Computed values

MgPd2Zr (P4/mmm, tetragonal), (110) facet, 9.1 Å film | LDA | density of states within about 0.2 eV of the Fermi energy: 0.640 states/eV per atom
Al2CoY, (001)-oriented slab, about 14 Å thick | r²SCAN | density of states within about 0.2 eV of the Fermi energy: 0.598 states/eV per atom
Mo5Nb6Rh (C2/m, monoclinic), point defect Vac_Mo (q = 0) (site 3 of 3), 24-atom cell | r2SCAN+SOC | density of states within about 0.4 eV of the Fermi energy: 0.647 states/eV per atom
CdMg2O4Zn (P4/mmm, tetragonal) | PBE0 | theoretical widest DOS gap near the Fermi level E_F: 2.880 eV | theoretical highest occupied to lowest unoccupied eigenvalue gap: 2.880 eV
CsH4AlO2F4 (C2/c), neutral H vacancy (site 2 of 2), 24-atom cell | r²SCAN | net μ_spin per cell: 1 Bohr magnetons
zinc-blende CdSe (F-43m, cubic) | GGA-PBEsol | m_e*: 0.05 m_0 [experimental value: CdSe (F-43m): electron mass = 0.119 m_e (film, doped, 10.5 nm, 4.2 K, cyclotron resonance)]
C5Nb2Si2Zr (P3m1, trigonal), point defect As_C (next to 4 Nb), 1 in 20 | WC | density of states within about 0.4 eV of the Fermi energy: 0.259 states/eV per atom
LaTe3Zr (C2/m, monoclinic), point defect Vac_Te (q = 0) (3-fold site), 30-atom cell, from the pure elements | r²SCAN | formation energy E_f: 3.7 eV
Al2BaGe2La (P-3m1, trigonal), (11-20) facet, 4.3 Å film | r2SCAN+SOC | density of states within about 0.2 eV of the Fermi energy: 0.726 states/eV per atom
S2Se2SnZr (P-3m1, trigonal), point defect Al_Sn, 1 in 4 | rVV10 (remark: doubtful) | energy of substitution: -0.9 eV
theta-MnN (I4/mmm), Cd substituting for Mn, 1 in 16 | BEEF-vdW | density of states within about 0.4 eV of the Fermi energy: 0.393 states/eV per atom | spin polarisation near the Fermi level: 5.22 % | net μ_spin per cell: 4.31 Bohr magnetons | maximum spin magnetic moment on a single atom: 3.381 Bohr magnetons
Mn3TaTi2 (P4/mmm, tetragonal) | PET-OMat-S (machine-learned potential) | volume: 14 Å³/atom